Q: What does r2SCAN+rVV10 give for Ta2Fe2SnTe [P-4m2]?
A: The volume is 17.1 Å^3/atom.

Q: What does HSE06+D3 give for GaOCl [Pca2_1, no. 29]?
A: The volume is 19.6 Å^3/atom.

Q: What does r2SCAN+rVV10 give for potassium indium telluride (KInTe2) [P3m1, no. 156]?
A: The volume is 38.6 Å^3/atom.
Experiment gives KInTe2 (I4/mcm) a volume of 33.78 Å³/atom (296 K, diffraction).

Task: estimate the r2SCAN+U result for WBO4 [I41/amd].
Answer: volume 8.9 Å^3/atom

Task: estimate the hybrid DFT (HSE06) result for lanthanum iridium boride (LaIr3B2) [P6/mmm, no. 191].
Answer: volume 13.6 Å^3/atom
Measurements on LaIr3B2 (P6/mmm) find a volume of 13.82 Å³/atom (diffraction).

Q: What does DFT (r2SCAN) give for ordered Sr0.25Ca0.75AlSi [P-6m2, no. 187]?
A: The volume is 23.0 Å^3/atom.

Q: What does DFT (r2SCAN) give for GeSi4Se4S2 [I-4m2, no. 119]?
A: The volume is 26.6 Å^3/atom.

Task: estimate the r2SCAN+rVV10 result for ScSbTe3 [Pnma, no. 62].
Answer: volume 32.5 Å^3/atom

Q: What does DFT (r2SCAN) give for lead manganese oxide (Pb9Mn3O16) [P-4n2, no. 118]?
A: The volume is 16.2 Å^3/atom.

Task: estimate the DFT (PBEsol) result for Li4C4Sb [P2_1/m, no. 11].
Answer: volume 12.8 Å^3/atom

Task: estimate the hybrid DFT (HSE06) result for SnRbGeSbTe [P4_2, no. 77].
Answer: volume 36.1 Å^3/atom

Q: What does r2SCAN+rVV10 give for Ga2HgSiSb4 [I-42m, no. 121]?
A: The volume is 29.1 Å^3/atom.

Q: What does DFT (r2SCAN) give for lanthanum scandium oxide (LaSc2O4) [Cmcm, no. 63]?
A: The volume is 12.7 Å^3/atom.

Task: estimate the DFT (r2SCAN) result for intermetallic CaAu2 [Fd-3m, no. 227].
Answer: volume 21.2 Å^3/atom
Experimentally, CaAu2 (Imma) has a volume of 21.88 Å³/atom (diffraction).

Q: What does DFT (r2SCAN) give for intermetallic Re8CuBe5 [P4/mmm, no. 123]?
A: The volume is 12.4 Å^3/atom.

Q: What does DFT (r2SCAN) give for MnNiSi4 [P4/mmm]?
A: The volume is 13.4 Å^3/atom.

Task: estimate the DFT (r2SCAN) result for zinc cobalt sulfide (ZnCoS2) [P-4m2, no. 115].
Answer: volume 18.8 Å^3/atom

Task: estimate the DFT (r2SCAN) result for intermetallic Re6RuOs [P-6m2, no. 187].
Answer: volume 14.5 Å^3/atom

Task: estimate the vdW-DF3-opt2 result for SbTe3 [R-3m].
Answer: volume 32.1 Å^3/atom

Q: What does r2SCAN+U give for NiVSi2O7 [P1]?
A: The volume is 10.5 Å^3/atom.

Q: What does DFT (r2SCAN) give for rubidium nickel gallium arsenide (RbNiGa4As2) [R-3m, no. 166]?
A: The volume is 21.1 Å^3/atom.

Q: What does DFT (r2SCAN) give for PtYAsO6 [P312, no. 149]?
A: The volume is 11.8 Å^3/atom.

Task: estimate the hybrid DFT (HSE06) result for Th3P4-type Th3Sb4.
Answer: volume 29.7 Å^3/atom
Measurements on it find a volume of 29.51 Å³/atom (diffraction).

Task: estimate the hybrid DFT (HSE06) result for cubic pyrochlore Nb2Cd2O7.
Answer: volume 12.7 Å^3/atom
In the lab, it shows a volume of 12.67 Å³/atom (diffraction).